Simulation summary

- Zr2PdMn3Al2 in P3m1, biaxial ε_∥ = +1.6%, (10-10) plane: r2SCAN meta-GGA magnetic moment 1.3 μB per atom
- δ-oxovanadium(V) phosphate, uniaxially strained by +2% along [001], zero transverse strain: HSE06 hybrid DFT calculated E_g 3.3 eV
- Pb2FeTaO6 (lead ferrotantalate) in P4/mmm: r2SCAN meta-GGA (remark: not the ground state) DOS near E_F (about ±0.2 eV) 0.113 states/eV per atom, electron spin polarization in an energy window around E_F -64.25 %, maximum spin magnetic moment on a single atom 4.078 μB; vs expt.: Pb2FeTaO6 (alloy, R3m): ordered moment 3.08 μB (for Fe, 10 K, neutron powder diffraction)
- LiVTe2 in P63/mmc: mTASK m_h* (harmonic average over directions) 1.363 mₑ
- C4H9As7 in P21/m: r2SCAN+D4 atomic volume 16 Å³ per atom
- LaCuAuSn2 in I-4m2: r2SCAN meta-GGA DOS near E_F (about ±0.2 eV) 0.285 states/eV per atom
- FePt2Ni in I4/mmm: PET-OMat-S (machine-learned potential) C44 142.1 GPa, Hill-averaged Poisson ratio 0.263, polycrystalline longitudinal sound velocity 4.640 km s⁻¹, polycrystalline shear wave velocity 2.631 km s⁻¹, Θ_D (elastic) 368.8 K
- NiTiO3 in R32, R32 order with 75% unlike pairs: r2SCAN meta-GGA crystallographic density D_x 5.122 g cm⁻³, ⟨d_NN⟩ 1.963 Å; vs expt.: NiTiO3 (hexagonal, R-3): density 5 g/cm³ (298 K)
- Ru4NiAl5 in C2/m: N12 atomic volume 13 Å³ per atom
- Lu3InC in Pm-3m: DFT (PBEsol) (remark: without LO-TO splitting) highest Γ-point phonon frequency 381 cm⁻¹
- ordered InSb0.2As0.8 in I4/mmm, under 1 GPa pressure: HSE06 hybrid DFT calculated E_g 0.0 eV
- Fe4Ti3Si in Im-3m, under 10 GPa pressure: rSCAN DOS near E_F (about ±0.2 eV) 0.112 states/eV per atom